Simulation summary

Crystal, Space group, Case, expt., Method, Remark, Calculated bandgap energy [eV]
Mg2HgSe3, Cmc21, -, -, G0W0 with spin-orbit coupling, -, 2.76
ZrS₃, P2₁/m, -, "optical gap 2.17 eV (monoclinic, single crystal, optical transmission)", HSE06, -, 1.93
Li3Ni4SbO8, C2/m, -, -, HSE06, -, 3.28
Mg₂CdTe₃, Cc, -, -, HSE06, -, 2.64
Bi₂AsS₂, P-1, -, -, G0W0 with spin-orbit coupling, -, 0.91
ordered GaSe₀.₅S₀.₅, P-3m1, -, -, HSE06, -, 2.15
Sr₃WO₆, P2₁/c, -, -, HSE06, -, 4.55
TiBe₁₆Ge₇Si₈P₃₂, I-4, start: r²SCAN, -, GW (G0W0 from r2SCAN), -, 1.92
Mn₅In₂Si, I4/mmm, -, -, r2SCAN, -, 0.00
VFe15P64, C2, -, -, HSE06, -, 1.59
Cu2HgSiSe3S, Cm, -, -, HSE06, -, 1.11
K₂TiO₃, Pnma, -, -, DD-r2SCANH, -, 6.97
ZnAl10O16, R3m, -, -, r2SCAN+rVV10, -, 5.32
ZrSiTe₄, Cmc2₁, -, -, HSE06, -, 0.72
Rb₂Cu₂ZrTe₄, C222, -, -, HSE06, -, 1.84
Ga8As7P, F-43m, start: r²SCAN, -, GW (G0W0 from r2SCAN), -, 1.61
Tm₂GeS, I4₁/amd, -, -, HSE06, 4f levels left out, 0.00
Cs2HgSnTe4, I-42m, -, -, HSE06, -, 1.34
Sr₁₁CdV₂₄O₇₂, Pm, -, -, HSE06, -, 4.25
ZnIn₂SnP₄, I-42m, -, -, G0W0 with spin-orbit coupling, -, 1.45
NbO(PO4), P4/n, -, -, HSE06, -, 4.97
BaCaLaBiO₆, P4₂/nnm, -, -, r2SCANh, -, 3.80
Ag2CdSiS4, Pmn21, -, "band gap 2.56 eV (powder, diffuse reflectance)", QSGW, -, 2.99
Sc₄O, Cmce, -, -, r2SCAN, -, 0.00